Simulation summary

Hf₂TiZrS₈ in P2/m; DFT (LDA); enthalpy of formation: -1.7 eV/atom
BN in P6̄m2, sheet, 1 layer; DFT (PBEsol); electron affinity: 1.3 eV; vs expt.: BN (cubic, F-43m): electron affinity = -0.3 eV
MoFe₃ in P6₃/mmc, (0001) face, 6.1 Å film; DFT (PBEsol); density of states N(E) averaged over approximately E_F ± 0.2 eV: 1.375 states/eV per atom; near-E_F spin polarization: -8.86 %; highest spin magnetic moment among all atomic sites: 1.704 μ_B
AsN in Cmc2₁, sheet, 2 layers; DFT (LDA); cleavage energy E_cl: 0.3 J/m2
Pt₂Ga₃ in P3̄m1, (0001) face, 5.2 Å film; DFT (PBEsol); average nearest-neighbour interatomic distance: 2.585 Å; height difference between the highest and lowest nuclei in the film: 3.489 Å; minimum interatomic distance: 2.571 Å
BiSbTe₃ in P2₁/m, sheet, 1 layer; HSE06@PBE; computed energy gap: 1.3 eV
In in Im-3m, (111) surface, 20.4 Å film; DFT (r2SCAN); WF: 4.0 eV; vs expt.: In (I4/mmm): work function = 4.2 eV (clean surface in vacuum)
HfTi2N3 in P-3m1, Sn substituting for Ti, 1 in 8; optB88-vdW (remark: doubtful: it includes the strain energy of another functional's geometry); ΔE_sub: 7.5 eV
MoP in P6̄m2, (112̄0) face, 4.9 Å film; PW91 (remark: doubtful: it includes the strain energy of another functional's geometry); surface energy σ: 2.2 J/m2
ReSSe in P1̄, sheet, 1 layer; HSE06@PBE; computed lowest direct bandgap: 1.938 eV; vs expt.: bulk ReSSe (alloy, P-1): optical gap = 1.39 eV (exciton peak in optical absorption)
schiavinatoite (BNbO₄), (1 1 0) face, 8.9 Å film; PW91 (remark: doubtful: it includes the strain energy of another functional's geometry); surface energy σ: 1.3 J/m2
Sn₅C₄Ge in I4̄; PET-OMat-S+D3(BJ) (machine-learned potential); cell volume per atom: 18 Å3/atom
SnZnS2 in R3m; PBE0@PBE; computed lowest direct bandgap: 2.203 eV
CdZn₄S₄Se in Imm2, neutral Zn-site vacancy (site 2 of 4), 30-atom cell; DFT (PBE) (remark: doubtful); total magnetic moment per cell: 0.450 μ_B; highest spin magnetic moment among all atomic sites: 0.092 μ_B
Zr₃TaAl₂C₂ in P3m1, substitutional N on the C site (next to 6 Zr), 1 in 8; DFT (PBEsol); lattice parameter along the a axis: 3.216 Å; c: 14.33 Å; average distance from the dopant site to its 6 nearest neighbors: 2.246 Å; volume change per atom: -0.774 %
Bi2Sb2SeS3Te2, sheet; DFT (PBEsol) (remark: doubtful: the cell and its end members may not have kept one structure); mixing enthalpy ΔH_mix with respect to BiSbSe₂Te and BiSbS₂Te in the same 2D structure: -0.437 meV/atom